{"formula": "V2TaNbS8", "sg": "C2/m", "xc": "GGA-PBEsol", "remark": "doubtful: it includes the strain energy of another functional's geometry", "E_form [eV atom⁻¹]": -0.91}
{"formula": "Cu2SbBr", "sg": "P3m1", "case": "at 2 GPa", "xc": "LDA", "near-Fermi-level density of states (DOS, window half-width ≈ 0.4 eV) [states/eV per atom]": 0.367}
{"formula": "Ba2TiSnO6", "sg": "P4/mmm", "case": "-1% biaxial strain in the (001) plane", "xc": "GGA-PBEsol", "E_strain [meV atom⁻¹]": 3.013, "average in-plane stress (σxx + σyy)/2 (tensile > 0) [GPa]": -3.428}
{"formula": "TiTaO4", "sg": "P-421m", "xc": "r²SCAN", "magnetic moment [μ_B/atom]": 0.17}
{"formula": "manganese disulfide", "sg": "Fd-3m", "xc": "GGA-PBEsol", "density ρ [g/cc]": 3.880, "⟨dNN⟩ [Å]": 2.301, "unit-cell edge length a [Å]": 9.342, "shortest interatomic distance involving Mn [Å]": 2.301, "measured": "MnS2 (hauerite (pyrite type), Pa-3): density 3.444 g/cm³ (calculated from lattice constants, X-ray cell)"}
{"formula": "ordered GaTe0.5Se0.5", "case": "2D form, -1% uniaxial strain along a shortest lattice vector", "xc": "PET-OMat-S (machine-learned potential)", "lowest zone-center optical phonon frequency (negative if imaginary) [1/cm]": 45.19}
{"formula": "ordered GaSe0.75S0.25", "sg": "P3m1", "xc": "rev-vdW-DF2", "mean atomic volume [Å3/atom]": 24.1}
{"formula": "ordered In0.5Ga0.5S0.5Se0.5", "sg": "P-6m2", "xc": "PBE+D3(BJ)", "mean atomic volume [Å3/atom]": 25.3}
{"formula": "HfTiS4", "sg": "R-3m", "xc": "MACE-MPA-0 (machine-learned potential)", "E_form [eV atom⁻¹]": -1.15}
{"formula": "L12 Pt3Ag", "sg": "Pm-3m", "xc": "LAK", "E_form [eV atom⁻¹]": -0.01}
{"formula": "Ga2InN3", "sg": "Immm", "xc": "PET-MAD-S 1.6 (machine-learned potential)", "E_form [eV atom⁻¹]": -0.05}
{"formula": "SnSSe", "sg": "P63mc", "case": "on the lattice of WSSe", "xc": "PBE+D3(BJ)", "lowest zone-center optical phonon frequency (negative if imaginary) [1/cm]": 33.95}
{"formula": "Cd3Hg2Te5", "sg": "R3m", "xc": "MACE-MPA-0 (machine-learned potential)", "mean atomic volume [Å3/atom]": 36.9}
{"formula": "PtSSe", "case": "2D form, +1% biaxial strain in its plane", "xc": "LDA+SOC", "remark": "doubtful", "VBM depth below vacuum [eV]": 6.37}
{"formula": "In4GaSb5", "sg": "Imm2", "case": "+2.4% uniaxial strain along [001]", "xc": "r²SCAN", "first-shell Ga bond distance (max.) [Å]": 2.725, "mean ε_trans [%]": -0.764}
{"formula": "rhombohedral antimony triselenide", "xc": "PET-OMAD-S+D3(BJ) (machine-learned potential)", "second-order elastic constant C44 [GPa]": 38.17}
{"formula": "GeSi2O6", "sg": "C2", "case": "+2.4% biaxial strain in the (010) plane", "xc": "PET-OMAD-S (machine-learned potential)", "mean atomic volume [Å3/atom]": 13.7}
{"formula": "alpha-vanadium(V) oxide", "case": "at 0.5 GPa", "xc": "HSE03", "theoretical smallest valence-to-conduction band gap at the same k-point [eV]": 3.298, "measured": "V2O5 (Pmmn) at ambient pressure: smallest direct gap 2.3 eV (powder, diffuse reflectance)"}
{"formula": "YScInN3", "sg": "P3m1", "case": "-2% uniaxial strain along [0001]", "xc": "GGA-PBEsol", "unit-cell edge length a [Å]": 3.337, "lattice constant c [Å]": 7.791, "density ρ [g/cc]": 6.425, "⟨dNN⟩ [Å]": 2.299, "min. Sc–1NN distance [Å]": 2.245, "first-shell Sc bond distance (max.) [Å]": 2.312}
{"formula": "YSc4N5", "sg": "R-3m", "case": "-0.8% biaxial strain in the (10-10) plane", "xc": "GGA-PBEsol", "unit-cell edge length a [Å]": 3.218, "lattice constant c [Å]": 39.06, "density ρ [g/cc]": 4.847, "⟨dNN⟩ [Å]": 2.250, "min. Y–1NN distance [Å]": 2.343, "first-shell Y bond distance (max.) [Å]": 2.351}
{"formula": "Sn2PbSi", "sg": "R3m", "xc": "rSCAN", "E_form [eV atom⁻¹]": 0.22}
{"formula": "silicon", "sg": "C2/m", "case": "-0.8% biaxial strain in the (001) plane", "xc": "modified Tersoff (force field)", "E_strain [meV atom⁻¹]": 1.350, "average in-plane stress (σxx + σyy)/2 (tensile > 0) [GPa]": -1.302}
{"formula": "ordered Zr0.5Ti0.5N", "sg": "P4/mmm", "xc": "GGA-PBE", "near-Fermi-level density of states (DOS, window half-width ≈ 0.2 eV) [states/eV per atom]": 0.424, "average vF [10⁵ m/s]": 7.204, "energy per atom referenced to the P-6m2 structure [meV atom⁻¹]": -64.16}
{"formula": "ordered Sc0.8Ga0.2N", "sg": "R-3m", "xc": "GGA-PBE", "me* [m₀]": 0.32}
{"formula": "RuNi", "sg": "P4/mmm", "case": "+4.5% shear strain between [001] and [100]", "xc": "WC+SOC", "near-Fermi-level density of states (DOS, window half-width ≈ 0.2 eV) [states/eV per atom]": 1.390, "average vF [10⁵ m/s]": 3.572}
{"formula": "LaMg2Al3", "sg": "P6/mmm", "xc": "GGA-PBE", "near-Fermi-level density of states (DOS, window half-width ≈ 0.2 eV) [states/eV per atom]": 0.460}
{"formula": "cadmium tin arsenide", "sg": "P-4m2", "xc": "r²SCAN", "bulk modulus B0 [GPa]": 56}
{"formula": "GaAlO3", "sg": "R-3", "xc": "HSE06@PBE", "theoretical smallest valence-to-conduction band gap at the same k-point [eV]": 5.553, "measured": "GaAlO3 (alloy, R-3c): band gap 6.45 eV (film, XPS energy-loss onset)"}
{"formula": "ordered In0.5Ga0.5SnO3", "sg": "R3", "xc": "SevenNet-0 (machine-learned potential)", "E_form [eV atom⁻¹]": -1.49}
{"formula": "MnFeNi6", "sg": "P4/mmm", "case": "-0.75% biaxial strain in the (001) plane", "xc": "SevenNet-0 (machine-learned potential)", "E_strain [meV atom⁻¹]": 0.714, "average in-plane stress (σxx + σyy)/2 (tensile > 0) [GPa]": -1.334}
{"formula": "RbYHf2O6", "sg": "P4/mmm", "case": "on the lattice of KYHf2O6", "xc": "GGA-PBE", "theoretical smallest valence-to-conduction band gap at the same k-point [eV]": 3.366}
{"formula": "KBiHf2O6", "sg": "Amm2", "xc": "SevenNet-0 (machine-learned potential)", "G_Hill [GPa]": 61.91, "modulus of elasticity (Hill average) [GPa]": 160.8, "isotropic Poisson ratio (VRH)": 0.298, "longitudinal wave speed cL in a polycrystal [km s⁻¹]": 5.168, "transverse acoustic velocity vT in polycrystalline form [km s⁻¹]": 2.772, "Debye temperature (elastic) [K]": 378.4}